Crystal	Symmetry	System	Method	Remark	Calculated E<sub>g</sub> [eV]	measured
PtSe2	P-3m1	on the r2SCAN structure	r²SCAN0	it relaxed far from the starting structure	1.56	PtSe2 (1T, P-3m1): band gap = 0.62 eV (film, bilayer, scanning tunneling spectroscopy)
clausthalite (PbSe)	-	geometry optimized at the r²SCAN+rVV10 level	DD-RSH-CAM	without spin–orbit coupling, which may invert its bands	0.53	band gap = 0.28 eV (300 K)
HgCs<sub>2</sub>Se<sub>2</sub>	No. 55	-	r2SCAN meta-GGA	-	2.27	optical gap = 3.0 eV (at an unstated temperature, by diffuse reflectance, on a powder)
YNaTe<sub>4</sub>O<sub>10</sub>	No. 133	geometry optimized with r2SCAN	G0W0 from r²SCAN	-	5.35	-
benitoite-type TiBaSi<sub>3</sub>O<sub>9</sub>	-	-	BLYP	-	3.01	-
Bi12GeO20	I23	on the r2SCAN structure	G0W0 from PBE	-	3.62	band gap = 3.25 eV (photoconductivity)
chalcopyrite ZnSnP2	I-42d	-	HSE06+D3	-	1.90	band gap = 1.66 eV (298 K, direct)
MnGeAs2	I-42d	-	PBE+D3	-	0.49	-
cubic InAs	No. 216	geometry optimized at the r²SCAN+rVV10 level	r²SCAN0	-	1.21	band gap = 0.36 eV (sphalerite, at Γ)
ZnSnSb2	I-42d	-	HSE06+D3	-	0.78	band gap = 0.4 eV (chalcopyrite)
Nb<sub>4</sub>Ba<sub>5</sub>O<sub>15</sub>	No. 164	geometry optimized with r2SCAN	DD-r²SCANH with spin-orbit coupling	-	4.90	band gap = 3.59 eV (powder, UV-vis diffuse reflectance)
orthorhombic GaNdO<sub>3</sub>	-	-	r²SCAN+D4	4f levels left out	4.66	band gap = 3.8 eV (single crystal)
monoclinic Cu<sub>2</sub>GeS<sub>3</sub>	-	geometry optimized with r2SCAN	DD-RSH-CAM with spin-orbit coupling	-	1.49	band gap = 1.59 eV (exciton photoluminescence)
jeppeite (Ti<sub>6</sub>K<sub>2</sub>O<sub>13</sub>)	-	geometry optimized with r2SCAN	r²SCANh	-	4.17	band gap = 3.5 eV (powder)
orthorhombic PdSe<sub>2</sub>	-	geometry optimized at the r²SCAN+rVV10 level	HSE06 hybrid DFT	-	0.56	band gap = 0.49 eV (layered pentagonal, 300 K, photoconductor spectral response)
double perovskite WCoBa<sub>2</sub>O<sub>6</sub>	-	-	r²SCANh	-	2.21	band gap = 2.46 eV (powder, diffuse reflectance)
Sn<sub>2</sub>RbBr<sub>5</sub>	No. 140	geometry optimized at the r²SCAN+rVV10 level	G0W0 from PBE	-	3.77	optical gap = 3.2 eV (powder, optical spectroscopy)
β-SeCl<sub>4</sub>	-	-	B3LYP	it relaxed far from the starting structure	4.63	-
orthorhombic SrPbO3	Pnma	on the r2SCAN structure	DD-r²SCANH with spin-orbit coupling	-	1.78	band gap = 1.76 eV (optical)
Rb<sub>4</sub>GeP<sub>4</sub>S<sub>12</sub>	No. 15	geometry optimized at the r²SCAN+rVV10 level	CAM-B3LYP	-	5.94	Rb4GeP4S12 (monoclinic): band gap = 3.0 eV
CsCu2I3	Cmcm	on the r2SCAN+rVV10 structure	DD-RSH-CAM with spin-orbit coupling	-	4.46	-
Mn<sub>2</sub>BaAs<sub>2</sub>	No. 139	-	DFT-LDA	-	0.00	band gap = 0.86 eV (single crystal, infrared transmission)
pyrite-type RuS<sub>2</sub>	-	-	MS2	-	1.36	band gap = 1.3 eV (pyrite, indirect, approximate, optical absorption)
Magnéli phase Ti<sub>4</sub>O<sub>7</sub>	-	structure from r2SCAN with a Hubbard U correction	HSE06 hybrid DFT	-	1.24	Ti4O7 (phase not stated): optical gap = 0.25 eV (low-temperature phase, absorption onset near 5 um, optical absorption onset)
wurtzite-derived Zn<sub>2</sub>PN<sub>3</sub>	-	geometry optimized with r2SCAN	mBJ	-	3.81	band gap = 3.8 eV (powder, 295 K, diffuse reflectance)
delafossite GaCuO<sub>2</sub>	-	-	SCAN	-	1.24	band gap = 2.55 eV (powder, optical absorption)
ZrCl4	P2/c	-	MS2	-	4.08	-
AlH<sub>3</sub>	No. 167	-	r2SCAN meta-GGA	-	3.05	optical gap = 3.72 eV (powder, UV-vis diffuse reflectance absorption edge)
orthorhombic perovskite FeTbO<sub>3</sub>	-	-	r²SCANh	4f levels left out	3.05	-
2H-MoSe<sub>2</sub>	-	-	r2SCAN meta-GGA	-	1.19	band gap = 1.1 eV (indirect)
rutile SnO<sub>2</sub>	No. 136	geometry optimized with r2SCAN	DD-r²SCANH with spin-orbit coupling	-	3.97	band gap = 3.6 eV (bulk)
CaO<sub>2</sub>H<sub>2</sub>	No. 164	-	vdW-DF-cx	-	4.35	-